Compound, Space group, System, Method, Remark, Highest phonon wavenumber at q = 0 (without LO–TO splitting) [cm-1], lab value
InAl5N5P, P3m1, -, MACE-MPA-0 (machine-learned potential), without LO-TO splitting, 790, -
MgH4ZnO4, P2/m, "+2.4% biaxial strain in the (100) plane, other dimensions held", PBE+D3(BJ), without LO-TO splitting, 3712, -
ThGeSe, "I4/mmm, #139", -, PET-MAD-S 1.6 (machine-learned potential), without LO-TO splitting, 196, -
B2 ScAl, -, "under biaxial strain of +4.5% in the (111) plane, other dimensions fixed", PBE, without LO-TO splitting, 274, -
rock-salt KCl, Fm-3m, -, r²SCAN+rVV10, without LO-TO splitting, 158, highest zone-centre phonon 145.4 cm⁻¹
Zr2Pd5Zn5, Cm, -, PET-OMat-S (machine-learned potential), without LO-TO splitting, 308, -
wurtzite indium arsenide, "P6₃mc, #186", -4.5% isotropic strain within the (0001) plane, revPBE, without LO-TO splitting, 217, "InAs (P63mc): highest zone-centre phonon 217.2 cm⁻¹ (nanostructure, 78 K, Raman scattering)"
HgZnSTe, "P3m1, #156", under an applied pressure of 6 GPa, SevenNet-0 (machine-learned potential), without LO-TO splitting, 284, -
ordered In₀.₅Ga₀.₅P, "P3m1, #156", shear strain of +4.5% between the [112̄0] and [11̄00] directions, CHGNet 0.3.0+D3(BJ) (machine-learned potential), without LO-TO splitting, 312, "unstrained In0.5Ga0.5P (alloy, F-43m): highest zone-centre phonon 372 cm⁻¹ (infrared transmission)"
L12 FePt₃, "Pm3̄m, #221", -, r2SCAN, not the ground state; without LO-TO splitting, 187, -
NaScZr2O6, Amm2, -, MACE-MPA-0 (machine-learned potential), without LO-TO splitting, 796, -
arsenic trisulfide (As₂S₃), "C2/m, #12", -, PET-MAD-S 1.6+D3(BJ) (machine-learned potential), doubtful: it relaxed to a cell whose proportions differ from the given one's by over 8%; without LO-TO splitting, 380, -
TiTaSiGe, "Pmmm, #47", -, rev-vdW-DF2, without LO-TO splitting, 360, -
NaCl-type barium selenide, -, under an applied pressure of 1 GPa, PBEsol, without LO-TO splitting, 115, BaSe (Fm-3m) at ambient pressure: highest zone-centre phonon 100 cm⁻¹ (infrared reflection TO mode)
ZrSi₃O₈, "P3, #143", in the unit cell of TiSi₃O₈, PBE, without LO-TO splitting, 1235, -
Ba₂VRuO₆, "P4/mmm, #123", -, PET-OMat-S (machine-learned potential), without LO-TO splitting, 583, -
gallium(III) sulfide (Ga₂S₃), "R3̄c, #167", +1.2% isotropic strain within the (0001) plane, CHGNet 0.3.0 (machine-learned potential), without LO-TO splitting, 334, "unstrained Ga2S3 (Cc): highest zone-centre phonon 407 cm⁻¹ (powder, Raman scattering)"
ThNi₂, "Fd3̄m, #227", -, PBEsol, without LO-TO splitting, 252, -
LaYAl₂O₆, "R32, #155", -, MACE-MPA-0 (machine-learned potential), without LO-TO splitting, 731, -
MgAl₂SnO₆, "R32, #155", -, rigid-ion Morse (force field), without LO-TO splitting, 879, -
SiGe, Imm2, -1.5% biaxial strain in the (100) plane, PET-OMAD-S (machine-learned potential), without LO-TO splitting, 491, "Si0.5Ge0.5 (diamond-type random alloy, Fd-3m): highest zone-centre phonon 490 cm⁻¹ (film, 300 K, Raman scattering)"
cubic HfO2, Fm-3m, -, PBE, without LO-TO splitting, 568, HfO2 (P21/c): highest zone-centre phonon 773 cm⁻¹ (Raman scattering)
GaAs, -, sheet, PBE+D3, without LO-TO splitting, 309, -
MoSeTe, P-6m2, -1% biaxial strain in the (0001) plane, rev-vdW-DF2, without LO-TO splitting, 334, -